First-principles data

According to PET-MAD-S 1.6 (machine-learned potential), Ga2Al4P3Sb3 (P3m1) (remark: without LO-TO splitting) has a highest-frequency Γ mode without LO–TO splitting of 435 cm-1.

According to SevenNet-0+D3(BJ) (machine-learned potential), BaRhAsO6 (P312) has a ΔEf of -1.5 eV/atom.

According to r2SCAN-L, AuGaO2 (R-3m) (remark: doubtful: the gap is so narrow that the bands may be crossed or inverted) has a computed energy band gap of 0.0 eV.

At the r²SCAN level, ordered Zn0.25Hg0.75Te (Amm2) shows a lowest optical phonon frequency at Γ (imaginary shown as negative) of 13.87 cm-1.

At the WC level, IrPb (P63/mmc) shows a DOS near EF (about ±0.4 eV) of 0.602 states/eV per atom.

At the PBEsol level, SrHfP2O8 (P-3m1) (remark: without LO-TO splitting) shows a highest-frequency Γ mode without LO–TO splitting of 1192 cm-1.

According to EV93, Ba4PI2Br3 (Cm) (remark: doubtful) has a me* of 0.63 mₑ.

According to PET-MAD-S 1.6 (machine-learned potential), CaSn2Se3 (P-3m1) has a lowest optical phonon frequency at Γ (imaginary shown as negative) of 37.72 cm-1.

At the PBEsol+D3 level, In2S3 (indium sulphide) (Imm2) (uniaxial ε_[100] = +2%, ε⊥ = 0) shows a computed minimum direct band gap of 0.749 eV. In the lab, unstrained In2S3 (β, I41/amd) shows a smallest direct gap of 2.03 eV (300 K, optical).

At the HSE06 level, MnNi5Sn2N2 (I4/mmm) shows a computed energy band gap of 0.0 eV.

According to HSE06, MgHg2Zn3Se6 (P3m1) has a computed energy band gap of 1.1 eV.

At the SCAN+rVV10 level, BaPtH2 (R-3m) shows a mh* (harmonic average over directions) of 0.639 mₑ.

At the PBEsol level, NbCoPb (F-43m) (remark: doubtful) shows a mh* (harmonic average over directions) of 1.273 mₑ.

At the AM05 level, A15 Nb3Si (Pm-3n) shows a ΔEf of -0.4 eV/atom.

At the r²SCAN level, MgPd3Ni2 (P-3m1) shows a DOS near EF (about ±0.2 eV) of 0.756 states/eV per atom, a spin polarisation near the Fermi level of -72.84 % and a maximum spin magnetic moment on a single atom of 0.983 μ_B.

At the PBEsol level, Zr4NiGe (I422) shows a lowest optical phonon frequency at Γ (imaginary shown as negative) of 65.34 cm-1, a basal-plane resistivity due to electron-phonon scattering at 300 K of 128.2 micro-ohm cm, a phonon-limited resistivity along the c axis at 300 K of 68.65 micro-ohm cm, an electron-phonon coupling parameter of 0.682 and an electron mean free path at 300 K of 1.688 nm.

At the PET-OMat-S (machine-learned potential) level, PdSnIn2 (Cmmm) (remark: without LO-TO splitting) shows a highest-frequency Γ mode without LO–TO splitting of 191 cm-1.

According to r²SCAN, MnSi4 (Im-3m) (remark: doubtful) has a ΔEf of 0.2 eV/atom.

At the r²SCAN level, SrCa2In3Bi6 (C2/m) shows an isotropic aggregate VP of 2.698 km s⁻¹, a transverse sound velocity vt of the polycrystalline aggregate of 1.280 km s⁻¹ and a Debye characteristic temperature from elastic data of 137.8 K.

According to PET-MAD-S 1.6 (machine-learned potential), Ag5Zn (P-6m2) has a ΔEf of 0.0 eV/atom.

At the PBEsol level, Hg5S2SeTe2 (C2/m) (remark: without LO-TO splitting) shows a highest-frequency Γ mode without LO–TO splitting of 205 cm-1.

According to BLYP, ZrPt2 (I4/mmm) has a mean atomic volume of 19 Å³ per atom.

At the r²SCAN level, ScBiSbInO6 (R3) (under 2 GPa) shows an εs of 16.

At the MACE-MPA-0 (machine-learned potential) level, BaNiO3 (barium nickel trioxide) (P63mc) (uniaxial [1-100] strain of +1.6%) shows a mean atomic volume of 14 Å³ per atom. As measured, unstrained BaNiO3 (P63mc) has a volume of 13.20 Å³/atom (diffraction).

At the SevenNet-0 (machine-learned potential) level, SrCaZrPbO6 (R3) shows an isotropic shear modulus μ (Hill approximation) of 53.93 GPa, a Hill-averaged Young's modulus of 140.0 GPa, a C11 of 213.3 GPa, a C12 of 102.5 GPa, a C13 of 74.42 GPa and a C33 of 142.2 GPa.

At the HSE06 level, Mg2Zn2SnGeO8 (C2/m) (remark: doubtful: it includes the strain energy of another functional's geometry) shows a ΔH_mix relative to MgZnSnO4 (Imma) and MgZnGeO4 (Imma) of 10.40 meV atom⁻¹.

At the SCAN level, ZnHgSnGeP4 (I-4) (remark: doubtful: it includes the strain energy of another functional's geometry) shows a ΔEf of -0.1 eV/atom.

At the r2SCAN+D4 level, Rb2SeCl4Br2 (I4/mmm) shows a computed energy band gap of 2.2 eV.

According to PBEsol, TiWGe4 (F222) has a DOS near EF (about ±0.2 eV) of 0.477 states/eV per atom, an intraband plasma frequency ωp (isotropic average) of 3.578 eV and a direction-averaged ρλ of 16.29 10⁻¹⁶ Ω m².

According to PBEsol, ZnHfAs2 (R-3m) has a DOS near EF (about ±0.2 eV) of 0.316 states/eV per atom and an average Fermi velocity of 5.923 10⁵ m/s.

According to rVV10, BaSeSO6 (R3) (+1.6% (0001) biaxial strain, out-of-plane dimension fixed) has a strain energy Es of 1.337 meV atom⁻¹ and a mean biaxial stress (tension positive) of 0.522 GPa.

According to PET-OMat-S (machine-learned potential), Hf2ZrTi3Nb3Pd3 (Cmm2) has an isotropic shear modulus μ (Hill approximation) of 40.94 GPa, a Hill-averaged Young's modulus of 111.8 GPa, a frequency of the highest optical mode at Γ in the computed cell of 238.7 cm-1, a ΔH_mix relative to HfTiNbPd (P4mm) and ZrTiNbPd (P4mm) of -0.251 meV atom⁻¹, a VRH Poisson's ratio of 0.365 and an isotropic aggregate VP of 4.579 km s⁻¹.